Calculated properties

Cd6Pb2Se4Te3S [Fmm2]
functional: PET-OMat-S (machine-learned potential)
volume: 34 Å³ per atom

ScPd6Pb2 [P-62m]
functional: r2SCAN meta-GGA
volume: 18 Å³ per atom

PtFeBa2O6 [Fm-3m]
functional: r2SCAN meta-GGA
volume: 13 Å³ per atom

Be2SSe [I-42d], under biaxial strain of -1% in the (100) plane
functional: GGA-PBEsol
volume: 15 Å³ per atom

W3Sc4S [Cmmm]
functional: GGA-PBEsol
volume: 18 Å³ per atom

K2BrI [P4/mmm]
functional: HSE06 hybrid DFT
volume: 42 Å³ per atom

C18H10Cl2O2S2 [P-1]
functional: rVV10
volume: 11 Å³ per atom
expt.: volume 11.20 Å³/atom (130 K, diffraction)

Pd3Sb [Pm-3m]
functional: PET-OMat-S (machine-learned potential)
volume: 17 Å³ per atom

Au4Cu5Sc [C2/m]
functional: SevenNet-0 (machine-learned potential)
volume: 15 Å³ per atom

SnCdAg2SSe3 [Cm]
functional: r2SCAN meta-GGA
volume: 27 Å³ per atom

Pb5S2SeTe2 [I4mm], at 4 GPa
functional: HSE06 hybrid DFT
volume: 28 Å³ per atom

C9H8BrNO2 [P-1], external pressure of 4 GPa
functional: MACE-MPA-0+D3(BJ) (machine-learned potential)
remark: doubtful: it relaxed to a cell whose proportions differ from the given one's by over 8%
volume: 9 Å³ per atom
expt.: C9H8BrNO2 (P-1) at ambient pressure: volume 11.08 Å³/atom (296 K, diffraction)

SnY2N [P63/mmc]
functional: SG4
volume: 20 Å³ per atom

Cu2ScYTe4 [P2/m]
functional: MACE-MPA-0+D3(BJ) (machine-learned potential)
volume: 26 Å³ per atom

C7H5N3S6 [P-1]
functional: rVV10
volume: 14 Å³ per atom

ZrCaSO6 [P312]
functional: PET-OMat-S (machine-learned potential)
volume: 12 Å³ per atom

Sn3CdS4 [R-3m]
functional: r2SCAN meta-GGA
volume: 24 Å³ per atom

CsCl-type RuV
functional: r2SCAN meta-GGA
volume: 13 Å³ per atom
expt.: volume 13.37 Å³/atom (diffraction)

WLi2F6 [P-31c]
functional: PET-MAD-S 1.6 (machine-learned potential)
volume: 11 Å³ per atom

Ni3Ag5 [Amm2]
functional: GGA-PBEsol
volume: 14 Å³ per atom

paratellurite (TeO2), under biaxial strain of +3% in the (001) plane
functional: r2SCAN meta-GGA
volume: 16 Å³ per atom
expt.: unstrained TeO2 (P41212): volume 14.70 Å³/atom (diffraction)

In2AlAsSb2 [F222], +2% uniaxial strain along [001]
functional: r2SCAN meta-GGA
volume: 25 Å³ per atom

CoY3 [Cmcm]
functional: N12
volume: 25 Å³ per atom

C6H16Cu2N2O12 [P-1], external pressure of 1.5 GPa
functional: MACE-MPA-0+D3(BJ) (machine-learned potential)
volume: 9 Å³ per atom
expt.: C6H16Cu2N2O12 (P-1) at ambient pressure: volume 9.22 Å³/atom (293 K, diffraction)

Ga2AuCoLa [P4/nmm]
functional: HSEsol
volume: 18 Å³ per atom

VTaNa2S4 [P-6m2]
functional: GGA-PBEsol
volume: 17 Å³ per atom

GaAlAu2Ba [Pmm2]
functional: GGA-PBEsol
volume: 22 Å³ per atom

Mo3Ti4 [C2/m], under biaxial strain of +1.5% in the (100) plane
functional: SevenNet-l3i5 (machine-learned potential)
volume: 16 Å³ per atom

GeBiSbSe4 [Cm]
functional: r²SCAN+rVV10
volume: 27 Å³ per atom

Cr2TaTiC4 [R-3m]
functional: r2SCAN meta-GGA
remark: doubtful: a missing or small moment may come from starting with too little spin, or none
volume: 10 Å³ per atom

Ca2SrBaTe8 [P422]
functional: HSE06 hybrid DFT
volume: 34 Å³ per atom

CoFe4Mn3 [P2/m], external pressure of 20 GPa
functional: GGA-PBEsol
volume: 10 Å³ per atom